Calculated properties

Formula, Symmetry, System, lab value, Functional, E_vac − E_VBM [eV]
PbSn2O3, P21/m, "sheet, 2 layers", -, HSE06@PBE, 4.95
cadmium(II) selenide, "P6_3/mmc, hexagonal", "(11-20)-oriented surface, 6.1 Å film", CdSe (P63mc): ionisation energy = 6.62 eV (photoemission), PBE, 5.75
anatase-type zirconium oxide, -, "(100)-oriented surface, 4.0 Å film", -, HSE06@PBE, 8.33
rhombohedral antimony(III) selenide, -, "free-standing 2D crystal, 1 layer", "Sb2Se3 (orthorhombic, Pbnm setting, Pnma): ionisation energy = 5.13 eV ((100) face, XPS valence band edge and secondary electron cut-off)", PBE+D3(BJ), 5.38
As4 Sr3, "Fdd2, orthorhombic", "(010)-oriented surface, 13.3 Å film", -, r2SCAN, 3.48
hexagonal lanthanum(III) chloride, -, "(10-10)-oriented surface, 13.2 Å film", -, HSE06, 8.58
BeZnO2, P3m1, "(11-20) surface, 4.5 Å film", -, HSE06@PBE, 7.61
C6 Li1 Na5, "Imm2, orthorhombic", "(010)-oriented surface, 12.1 Å film", -, PBEsol, 4.69